When the Hg-Al compound Hg2Al in No. 186 is calculated with PBEsol (remark: without LO-TO splitting), the highest phonon wavenumber at q = 0 (without LO–TO splitting) is 194 cm-1. We ran r²SCAN on Ba2LiMgAu4Zn4 in No. 12 (remark: without LO-TO splitting) and found that its highest phonon wavenumber at q = 0 (without LO–TO splitting) is 287 cm-1. We ran HSE06 on TiBiSe2 in P-6m2 (remark: without LO-TO splitting) and found that its highest phonon wavenumber at q = 0 (without LO–TO splitting) is 343 cm-1. When Ga5AlP2As4 in No. 146 ([1-100] axis strained uniaxially by +1.2%) is calculated with SevenNet-0 (machine-learned potential) (remark: without LO-TO splitting), the highest phonon wavenumber at q = 0 (without LO–TO splitting) is 364 cm-1. When LiGaSeS in No. 24 is calculated with r²SCAN (remark: without LO-TO splitting), the highest phonon wavenumber at q = 0 (without LO–TO splitting) is 361 cm-1. When 1T-VS2 (+1.12% shear deformation between [11-20] and [0001]) is calculated with r2SCAN+D3(BJ) (remark: without LO-TO splitting), the highest phonon wavenumber at q = 0 (without LO–TO splitting) is 397 cm-1. Experimentally, unstrained VS2 (P-3m1) has a highest zone-centre phonon of 390 cm⁻¹ (powder, 5 K, far-infrared absorption in a CsI pellet). When NaTlCdS2 (sodium thallium cadmium sulfide) in No. 12 is calculated with PBEsol (remark: without LO-TO splitting), the highest phonon wavenumber at q = 0 (without LO–TO splitting) is 252 cm-1. When the La-In compound La3In2 in No. 71 (-1.2% (010) biaxial strain) is calculated with PET-OMAD-S (machine-learned potential) (remark: without LO-TO splitting), the highest phonon wavenumber at q = 0 (without LO–TO splitting) is 155 cm-1. When ordered PTeSe0.5S0.5 in No. 2 is calculated with PBEsol (remark: without LO-TO splitting), the highest phonon wavenumber at q = 0 (without LO–TO splitting) is 458 cm-1. We ran HSE06 on MgY2Zn in P4/mmm (remark: without LO-TO splitting) and found that its highest phonon wavenumber at q = 0 (without LO–TO splitting) is 218 cm-1. When Mn2Ge (manganese germanide) in No. 194 (+4.5% shear deformation between [0001] and [11-20]) is calculated with r²SCAN (remark: without LO-TO splitting), the highest phonon wavenumber at q = 0 (without LO–TO splitting) is 278 cm-1. When Hf2ZrNbN4 (hafnium zirconium niobium nitride) in No. 187 is calculated with PBEsol (remark: without LO-TO splitting), the highest phonon wavenumber at q = 0 (without LO–TO splitting) is 656 cm-1. We ran PBEsol on HgAsOSe in No. 5 (remark: without LO-TO splitting) and found that its highest phonon wavenumber at q = 0 (without LO–TO splitting) is 629 cm-1. We ran PET-OMat-S (machine-learned potential) on ordered NaZnP0.5As0.5 in No. 187 (remark: without LO-TO splitting) and found that its highest phonon wavenumber at q = 0 (without LO–TO splitting) is 291 cm-1. We ran SOGGA11 on CaAlSbO in No. 186 (remark: without LO-TO splitting) and found that its highest phonon wavenumber at q = 0 (without LO–TO splitting) is 769 cm-1. We ran PBEsol on Al2CS in No. 115 (remark: without LO-TO splitting) and found that its highest phonon wavenumber at q = 0 (without LO–TO splitting) is 713 cm-1. We ran r²SCAN on GeSi4C4Sn in P3m1 (remark: without LO-TO splitting) and found that its highest phonon wavenumber at q = 0 (without LO–TO splitting) is 868 cm-1. We ran PBEsol on SrZrPd2 in P4/mmm (remark: without LO-TO splitting) and found that its highest phonon wavenumber at q = 0 (without LO–TO splitting) is 181 cm-1. We ran HSE06 on VP4 (vanadium phosphide) in No. 15 (-0.8% (100) biaxial strain) (remark: without LO-TO splitting) and found that its highest phonon wavenumber at q = 0 (without LO–TO splitting) is 524 cm-1. When SrAgAsO4 in No. 63 is calculated with PET-OMat-S (machine-learned potential) (remark: without LO-TO splitting), the highest phonon wavenumber at q = 0 (without LO–TO splitting) is 785 cm-1. We ran PBEsol on Ca2BiCl (calcium bismuth chloride) in No. 166 (remark: without LO-TO splitting) and found that its highest phonon wavenumber at q = 0 (without LO–TO splitting) is 195 cm-1. We ran HSE06 on Zr2Al in I4/mcm (+1.5% uniaxial strain along [100]) (remark: without LO-TO splitting) and found that its highest phonon wavenumber at q = 0 (without LO–TO splitting) is 370 cm-1. When half-Heusler HfPtGe is calculated with optB88-vdW (remark: without LO-TO splitting), the highest phonon wavenumber at q = 0 (without LO–TO splitting) is 180 cm-1. We ran PBEsol on ordered In0.5Ga0.5As0.25P0.75 in No. 160 (remark: without LO-TO splitting) and found that its highest phonon wavenumber at q = 0 (without LO–TO splitting) is 458 cm-1.